First-principles data

We ran PBEsol on Mg2Cd3Se3Te2 in R3m (under uniaxial strain of -1.2% in the [0001] direction) and found that its strain-induced change in total energy is 0.703 meV per atom and its uniaxial stress (tension positive) is -0.626 GPa.
When Ta3Mg in P4/mmm (on the lattice of Ta3In) is calculated with HSE06 (remark: without LO-TO splitting), the highest phonon wavenumber at q = 0 (without LO–TO splitting) is 288 cm⁻¹.
We ran AM05 on MgCdSSe in P3m1 and found that its V/N is 26.0 Å3/atom.
When HfAgZn2 in F-43m is calculated with PBEsol, the lowest ω_opt(Γ) (< 0 if imaginary) is 128.4 cm⁻¹, the electron-phonon mass enhancement parameter λ is 0.466 and the conduction-electron mean free path at room temperature is 6.095 nm.
When Rh2CdIn in P4/mmm is calculated with HSE06, the calculated band-gap energy is 0.00 eV.
When BaMg2AgZn in I4mm is calculated with PET-OMat-S (machine-learned potential), the formation enthalpy is -0.21 eV per atom.
We ran r²SCAN on rock-salt GaTe in Fm-3m (+4.5% [001]/[110] shear strain) and found that its mean density of states in a window of roughly ±0.2 eV centred on EF is 0.402 states/eV per atom, its Fermi-surface average of vF is 11.09 10⁵ m/s, its strain-induced change in total energy is 3.577 meV per atom and its shear component of the stress tensor is 1.166 GPa.
We ran G0W0+BSE on POFCl2 in P21/c and found that its Eb^exc of the direct-exciton ground state is 2.945 eV, its lowest bright exciton energy is 6.853 eV and its index of refraction n at a wavelength of 589 nm accounting for electron-hole attraction is 1.572.
We ran PBEsol on Ga2AlIn2As5 in R3m and found that its formation enthalpy is -0.26 eV per atom.
When Cd2SnSeS3 in Cm is calculated with TASK, the harmonic average of the effective mass of holes over crystal directions is 0.857 mₑ.
When CaYPt2 in P4/mmm is calculated with PBEsol, the V/N is 20.6 Å3/atom.
When AlGa3S4Te2 in Cm is calculated with evGW0@PBEsol, the calculated band-gap energy is 3.46 eV.
We ran r2SCAN+D3(BJ) on AsOF in P-1 (at 2 GPa) and found that its cell parameter a is 4.044 Å, its unit-cell parameter b is 4.553 Å, its lattice parameter c is 4.933 Å, its theoretical density is 4.372 g/cm^3, its average nearest-neighbor distance ⟨dNN⟩ is 1.781 Å and its shortest center-to-vertex distance in the F coordination polyhedron is 1.776 Å.
We ran r²SCAN on MoIr3 in Pm-3m and found that its V/N is 14.5 Å3/atom. As measured, MoIr3 (P63/mmc) has a volume of 14.29 Å³/atom (diffraction).
We ran LDA on AgAlSnTe4 in I-4 and found that its elastic modulus C13 is 28.49 GPa, its elastic modulus C33 is 50.28 GPa, its elastic modulus C44 is 25.23 GPa, its νH is 0.281, its longitudinal acoustic velocity (polycrystalline average) is 3.128 km s⁻¹ and its vt (polycrystal) is 1.727 km s⁻¹.
When Cd3HgS2Te2 in P3m1 (-1% uniaxial strain along [0001]) is calculated with MACE-MPA-0 (machine-learned potential), the strain-induced change in total energy is 0.482 meV per atom and the uniaxial stress (tension positive) is -0.486 GPa.